Simulation summary

Formula & Space group & System & experimental value & Functional & Remark & Result \\
\hline
IrPtO4 & P-421m & - & - & GGA-PBE & - & lowest optical phonon frequency at Γ (imaginary shown as negative) -123.7 cm^-1 \\
In$_{6}$PAs$_{3}$Sb$_{2}$ & P3m1 & $\mathrm{Hg_{In}}$ (site 1 of 6), 16.7% Hg doping & - & rSCAN & - & N(E) within ~0.4 eV of E$_{F}$ 0.462 states/eV per atom \\
ordered Hf$_{0.5}$Zr$_{0.5}$O$_{2}$(010) & P2$_{1}$/m & 7.2 Å thin film & - & GGA-PBE & - & average nearest-neighbor distance 2.022 Å; film thickness measured between the outermost atomic centers 5.706 Å; shortest interatomic distance 1.996 Å \\
ordered NiGe$_{0.5}$Si$_{0.5}$(010) & P2$_{1}$/m & 5.1 Å thin film & - & GGA-PBEsol & - & average nearest-neighbor distance 2.261 Å; film thickness measured between the outermost atomic centers 3.410 Å; shortest interatomic distance 2.232 Å \\
Cd$_{3}$S$_{2}$Se & Cm & $\mathrm{As_{Se}}$ (site 1 of 2), on 1 of 6 sublattice sites & - & GGA-PBEsol & - & calculated width of the largest electronic gap close to E$_{F}$ 0.530 eV; calculated E$_{LUMO}$ − E$_{HOMO}$ 0.000 eV \\
tetragonal CsAuCl$_{3}$ perovskite & - & $\mathrm{V_{Cl}}$ (q = 0) (site 1 of 2), supercell size: 30 atoms, reference: pure elements & - & GGA-PBEsol & - & formation energy 1.95 eV \\
γ-silicon nitride & Fd$\bar{3}$m & $\mathrm{Ga_{Si}}$ (4-fold site), on 1 of 12 sublattice sites & - & vdW-DF & doubtful: it includes the strain energy of another functional's geometry & substitutional energy 2.89 eV \\
ordered SiSe$_{0.5}$S$_{1.5}$ & C2 & - & - & GGA-PBE & - & mass density 2.642 g/cm³; average nearest-neighbor distance 2.179 Å; lattice parameter a 10.42 Å; b lattice parameter 5.673 Å; c 5.801 Å; cell angle beta (conventional cell) 122.1 degrees \\
Fe$_{7}$Co & Im$\bar{3}$m & $\mathrm{Fe_{Co}}$ (q = 0), 32-atom cell, Fe-rich growth conditions & - & optB86b-vdW & doubtful: it includes the strain energy of another functional's geometry & formation energy 0.14 eV \\
As1 Lu2 S8 V1 & #119 & - & - & GGA-PBEsol & - & harmonic average of the effective mass of holes over crystal directions 1.128 m0 \\
ordered Hf$_{0.5}$Ti$_{0.5}$N(010) & Pmmn & 4.4 Å thin film & - & r²SCAN & - & average nearest-neighbor distance 2.128 Å; film thickness measured between the outermost atomic centers 2.421 Å; shortest interatomic distance 2.107 Å \\
NiFe & P4/mmm & - & NiFe (alloy, Fm-3m): saturation moment per atom = 1.64 μB (magnetic induction) & GGA-PBE & - & net magnetic moment μ 1.52 μB per atom \\
NbMoAlC & P$\bar{6}$m2 & $\mathrm{V_{Nb}}$ (q = 0), 32-atom supercell & - & GGA-PBE & - & N(E) within ~0.4 eV of E$_{F}$ 0.491 states/eV per atom \\
BeAlB & F$\bar{4}$3m & - & - & r²SCAN & - & N(E) within ~0.2 eV of E$_{F}$ 0.016 states/eV per atom \\
ZrSi2-type hafnium disilicide(001) & - & 3.6 Å thin film & - & r²SCAN & - & N(E) within ~0.2 eV of E$_{F}$ 0.579 states/eV per atom \\
ordered CdGe$_{0.5}$Si$_{0.5}$O$_{3}$ & R3 & - & - & r²SCAN & - & lattice parameter a 5.000 Å; c 15.01 Å \\
ordered AlTe$_{0.5}$Se$_{0.5}$ & - & $\mathrm{As_{Te}}$ (site 3 of 3) in a sheet, 16.7% As doping & - & GGA-PBEsol & - & ionization potential 5.25 eV \\
ordered Sn$_{0.5}$Ge$_{0.25}$Si$_{0.25}$ & P3m1 & $\mathrm{As_{Sn}}$ (site 3 of 4), on 1 of 16 sublattice sites & - & GGA-PBEsol & - & lattice parameter a 4.247 Å; c 14.04 Å; average distance from the impurity site to the 4 nearest atoms 2.617 Å; per-atom volume change ΔV/V$_{0}$ -0.923 % \\
BaHg(110) & Pm$\bar{3}$m & 17.3 Å thin film & - & PW91 & - & N(E) within ~0.2 eV of E$_{F}$ 0.832 states/eV per atom \\
platinum disulfide (PtS$_{2}$) & Pnnm & (001) slab, 7.4 Å thin film & - & GGA-PBEsol & - & surface energy σ 0.20 J/m² \\
ilmenite-type lithium niobate(11$\bar{2}$0) & - & 10.4 Å thin film & LiNbO3 (R3c): electron affinity = 1.5 eV & GGA-PBEsol & - & electron affinity 3.39 eV \\
trinickel disulfide (Ni$_{3}$S$_{2}$) & R32 & - & band gap = 0 eV (a metal, no gap) & RPBE & - & calculated band gap E$_{g}$ 0.00 eV \\
Ba2SrHf3O9 & Cmmm & - & - & r²SCAN & - & effective mass of electrons 0.48 m0 \\
Mn6Fe6Ga2AsP & I-42m & - & - & SevenNet-l3i5 (machine-learned potential) & - & ΔH$_{f}$ -0.15 eV per atom \\